First-principles data

DFT (PBEsol) gives ordered Hf$_{0.5}$Zr$_{0.5}$Cu$_2$ (space group #216) (remark: without LO-TO splitting) an ω$_{max}$(Γ) of 296 cm-1. DFT (r2SCAN) predicts that GeMg$_2$Se$_4$ (space group #121) (remark: without LO-TO splitting) has an ω$_{max}$(Γ) of 290 cm-1. hybrid DFT (HSE06) predicts that FeSi (space group #221) (+3% biaxial strain in the (001) plane, other dimensions held) (remark: without LO-TO splitting) has an ω$_{max}$(Γ) of 276 cm-1. In the lab, unstrained FeSi (cubic B20, P213) shows a highest zone-centre phonon of 454 cm⁻¹ (single crystal, 4 K, far-infrared reflectivity). DFT (r2SCAN) gives SrZrP2O8 (space group C2/m) (remark: without LO-TO splitting) an ω$_{max}$(Γ) of 1205 cm-1.